Calculated properties

- ZnMg2STe2 [P3m1]: PET-OMat-S (machine-learned potential) elastic stiffness c44 11.97 GPa, Poisson's ratio (Hill) 0.347, polycrystalline longitudinal sound velocity 3.868 km/s, isotropic aggregate VS 1.872 km/s, θD from the mean sound velocity 203.2 K
- ordered In0.5Ga0.25Al0.25Sb [P3m1]: DFT (PBEsol) bulk modulus K 45 GPa
- ordered In0.5Al0.5Se [Cm], +1% [100] uniaxial strain: PBE0@PBE theoretical energy gap 2.2 eV
- alpha-LiBO2: r2SCAN meta-GGA (remark: doubtful) directionally averaged hole effective mass (harmonic mean) 2.144 m_0
- monoclinic TaBiBa2O6: HSE06 hybrid DFT theoretical smallest direct gap 3.572 eV [expt.: TaBiBa2O6 (R-3): band gap 3.2 eV (film, 40 nm, optical absorption)]
- Ga2Fe3Mo3C2 [P-4m2]: WC DOS within ~0.2 eV of EF 0.841 states/eV per atom, spin polarisation of the electronic states near the Fermi level -25.23 %, maximum site-projected spin moment 1.736 μ_B
- Hg3Cd3S5Se [Cm]: DFT-LDA cell volume per atom 25 Å³/atom
- TiKPCl [R3m], -4.5% [0001] uniaxial strain: PET-OMat-S (machine-learned potential) strain energy Es 8.673 meV atom⁻¹, σ_uniaxial (tensile > 0) -2.659 GPa
- BiCoAg2 [Fm-3m]: MACE-MPA-0 (machine-learned potential) enthalpy of formation 0.5 eV/atom
- VTiO4 [Cmmm], under biaxial strain of +1.6% in the (100) plane, other dimensions fixed: DFT (PBE) DOS within ~0.2 eV of EF 0.500 states/eV per atom, spin polarisation of the electronic states near the Fermi level 99.72 %, maximum site-projected spin moment 0.842 μ_B
- SnNiCuPd [F-43m]: PET-OMat-S (machine-learned potential) elastic stiffness c11 128.1 GPa, elastic stiffness c12 150.0 GPa, elastic stiffness c44 57.65 GPa
- ordered MoS1.5Se0.5 [P3m1], +2.4% [1-100] uniaxial strain: DFT-LDA directionally averaged hole effective mass (harmonic mean) 0.688 m_0, strain energy Es 6.621 meV atom⁻¹, σ_uniaxial (tensile > 0) 4.951 GPa
- PNb2VO10 [Pm]: r2SCAN meta-GGA density 3.718 g/cm3, mean distance to the closest neighbouring atom 1.749 Å, unit cell dimension a 4.863 Å, lattice parameter b 3.361 Å, cell length c 11.80 Å, β (conventional cell) 97.92 °
- Al5Ni4Co [P4/mmm], -1% [100] uniaxial strain: PET-MAD-S 1.6 (machine-learned potential) cell volume per atom 12 Å³/atom
- Rh [Fm-3m]: LAK cell volume per atom 15 Å³/atom [expt.: volume 13.75 Å³/atom (diffraction)]
- SnTiTe4, 2D sheet: DFT (PBE) DOS within ~0.2 eV of EF 0.457 states/eV per atom
- ordered ZnSn0.5Ge0.5O3 [R3], ε_biax = +1.2% in the (0001) plane: DFT-LDA (remark: doubtful) strain energy Es 3.687 meV atom⁻¹
- NbHfSeSTe2, 2D sheet: DFT (PBEsol) vacuum work function 4.8 eV
- ZrNbN2 [Imma], -0.5% uniaxial strain along [100]: r2SCAN meta-GGA largest Nb–ligand distance in the first coordination shell 2.249 Å, mean transverse normal strain 0.133 %
- Tl2Ba2CuO6 [I4/mmm]: DFT (PBE) enthalpy of formation -1.4 eV/atom
- InS, sheet, on the lattice of InSe: MACE-MPA-0 (machine-learned potential) (remark: without LO-TO splitting) highest-frequency Γ mode without LO–TO splitting 260 1/cm
- AlWCAs [P3m1]: WC (remark: doubtful: it includes the strain energy of another functional's geometry) enthalpy of formation 0.3 eV/atom
- MoW2O9 [Cmmm], ε_biax = -3% in the (001) plane: HSE06@PBE theoretical energy gap 1.9 eV
- α-Si3N4: DFT (PBE) (remark: doubtful: it includes the strain energy of another functional's geometry) enthalpy of formation -1.1 eV/atom [expt.: formation enthalpy -828.9 kJ/mol, or -1.227 eV/atom (α)]
- TiTaSi2 [R-3m]: MACE-MPA-0 (machine-learned potential) cell volume per atom 16 Å³/atom
- TlCsAs2F12 [P-1]: WC electron band mass 1.10 m_0
- AlYN2 [P3m1]: DFT (PBEsol) enthalpy of formation -1.3 eV/atom
- ilmenite-type ZnSiO3: DFT (PBEsol) theoretical energy gap 3.9 eV
- rock-salt PbTe [Fm-3m], +2% [001] uniaxial strain: optB88-vdW cell volume per atom 37 Å³/atom [expt.: unstrained PbTe (Fm-3m): volume 33.61 Å³/atom (298 K, diffraction)]
- chalcopyrite CuInSe2 [I-42d], +2% uniaxial strain along [001]: PBE+D3(BJ) strain energy Es 1.021 meV atom⁻¹, σ_uniaxial (tensile > 0) 0.712 GPa
- ordered Sc0.75Al0.25N [C2/m]: DFT (PBEsol) bulk modulus K 219 GPa
- rutile SnO2, under biaxial strain of +2.4% in the (110) plane, other dimensions fixed: DFT (PBE) (remark: doubtful: the gap is so narrow that the bands may be crossed or inverted) theoretical energy gap 0.1 eV [expt.: unstrained SnO2 (rutile, P42/mnm): band gap 3.54 eV (298 K, direct)]